α-HGaO2, (010) face, 5.9 Å film by r2SCAN → EA 4.03 eV
In2SSe2 (C2/m), nanosheet, 1 layer by LDA → EA 4.82 eV
ZrSeTe, nanosheet by r2SCAN → EA 4.86 eV
TiCl2 (C2/m), sheet, 1 layer by rev-vdW-DF2 → EA 4.52 eV
rubidium calcium fluoride (RbCaF3) (P4/mbm), (101) face, 14.5 Å film by PBEsol+D3(BJ) → EA 1.92 eV
SrAgBiSe3 (P21/m), (010) face, 10.4 Å film by HLE17 → EA 4.75 eV
In2GaAl2As5 (C2), (100) surface, 13.9 Å film by r2SCAN → EA 3.56 eV
Ruddlesden-Popper Rb3Cd2Cl7, (001) face, 13.1 Å film by r2SCAN → EA 3.12 eV
Ga2PSb (I-42d), (110) face, 12.3 Å film by HISS → EA 3.88 eV
CuHg2InSe4 (Cm), (010) face, 10.5 Å film by HSE06 → EA 4.32 eV
LaBiO4 (C2/c), (001) surface, 6.2 Å film by LDA → EA 4.99 eV
gamma-palladium chloride, nanosheet, 4 layers by r²SCAN+rVV10 → EA 5.74 eV
Hf2PtSe3Te3 (Cm), nanosheet, 2 layers by LDA (remark: doubtful: the cells may differ in a second way, such as a distortion that only some of them made, so their differences needn't come from the stated change) → EA 4.71 eV
ZrSe2 (Pca21), (100) surface, 13.3 Å film by PBEsol → EA 3.32 eV; vs measured: ZrSe2 (P-3m1): electron affinity 5.02 eV ((001) face, photoemission threshold minus known band gap)
SnGeBi2Se5 (Cm), (010) face, 5.8 Å film by r2SCAN → EA 3.40 eV
In4GaP4Sb (Imm2), (100) surface, 8.4 Å film by LDA → EA 4.24 eV